When tetragonal K4U3O10 (I4/mmm) is calculated with DFT-r2SCAN, the Li insertion capacity is 26 mAh/g. We ran DFT-PBEsol on the monoclinic La2Pt4B (10-1) surface (P2_1/m) and found that its work function Φ is 2.47 eV. We ran DFT-PBEsol on the orthorhombic TiNb2 (061) surface (Cmcm) and found that its work function Φ is 3.81 eV. We ran r2SCAN+rVV10 on the monoclinic phosphorus(III) oxide (10-2) surface (P2_1/m) and found that its E_surf is 0.15 J m-2. When the hexagonal GaZr4N3 (0001) surface (P6_3/mmc) is calculated with the study of adsorption in HSE06 (starting from r2SCAN's structures), the HSE06 adsorption energy of N is -2.62 eV. We ran DFT (LDA) on monoclinic Ti2TaC2 (C2/c) and found that its E_form is -0.78 eV/atom. When monoclinic Ba15CaCu8O24 (C2) is calculated with DFT-HSE06, the ρ is 6.19 g cm⁻³ and the energy above the lowest-energy combination of other phases is 15 meV per atom. When tetragonal La16TiPd15Sb32 (I-42m) is calculated with r2SCAN+rVV10, the bulk elastic modulus is 72 GPa. When rhombohedral MgGe(BO3)2 (R-3) is calculated with r2SCAN+U, the V/N is 8.7 A^3/atom. We ran r2SCAN+rVV10 on tetragonal Y4Mg3Zn (P4/mmm) and found that its E_form is -0.17 eV/atom. When MgC20N2F28 (P-1) is measured, the volume is 11.85 Å³/atom (100 K, diffraction). We ran r2SCAN+rVV10 on triclinic MgC20N2F28 (P-1) and found that its V/N is 11.2 A^3/atom. When monoclinic Ag2HfTe3 (C2/m) (carriers: electrons) is calculated with DFT-HSE06, the minimum direct CB1–CB2 splitting near the CBM (HSE06, up to 5 eV) is 0.28 eV.